In experiments on SiC (3C, F-43m), the smallest direct gap is 6.0 eV (298 K). At the DFT-PBEsol level, 6H-SiC in P63mc (started as P63mc (form 2)) shows a computed direct gap Eg,dir of 3.027 eV.
In the lab, HfO2 (monoclinic, P21/c) shows a smallest direct gap of 5.61 eV (powder, 300 K, diffuse reflectance). According to GW (G0W0 from LDA), cubic hafnia has a computed direct gap Eg,dir of 5.618 eV.
According to DFT (LDA), scandium tantalate (ScTaO₄) in #115 (using the YTaO₄ cell parameters) has a computed direct gap Eg,dir of 3.107 eV.
At the DFT (LDA) level, Sr3GaNbO7 in I4mm (-2% biaxial strain in the (001) plane) shows a computed direct gap Eg,dir of 1.194 eV.
According to DFT-PBE, SnSi₉ (tin silicide) in #82 has a computed direct gap Eg,dir of 1.197 eV.
According to hybrid DFT (HSE06), PbSiO3 in R32 has a computed direct gap Eg,dir of 1.702 eV.
As measured, KO3Cl (P21/m) has a band gap of 8.0 eV (reflection and photoemission yield spectra). At the DFT-PBE level, KO₃Cl in #62 shows a computed direct gap Eg,dir of 5.584 eV.
According to AM05, ZrS2 in P42/nmc has a computed direct gap Eg,dir of 0.836 eV.
According to AM05, n = 2 Ruddlesden–Popper Sr₃Ti₂O₇ has a computed direct gap Eg,dir of 2.190 eV.
According to DFT-PBEsol, TaVO5 in P2/m has a computed direct gap Eg,dir of 1.454 eV.
At the GW (G0W0 from PBE) level, Ge4SSe2Te in Pm shows a computed direct gap Eg,dir of 0.944 eV.
At the DFT-PBE level, Sr2OCl2 in Cmmm shows a computed direct gap Eg,dir of 3.811 eV.
According to hybrid DFT (HSE06), CdPbTe₂ (cadmium lead telluride) in #156 has a computed direct gap Eg,dir of 2.062 eV.
Measurements on In0.5Ga0.5N (alloy, wurtzite, P63mc) find a band gap of 1.75 eV (film, 295 K, optical absorption). At the HSE06@PBE level, InGaN₂ (indium gallium nitride) in #156 ((0001) biaxial strain, ε∥ = +2%, ε⊥ = 0) shows a computed direct gap Eg,dir of 0.998 eV.
At the DFT-PBEsol level, Mg₃S₂Se in #164 ((11-20) biaxial strain, ε∥ = +2%, ε⊥ = 0) shows a computed direct gap Eg,dir of 2.534 eV.
According to DFT-PBEsol, PbTiO3 in P4mm has a computed direct gap Eg,dir of 2.218 eV.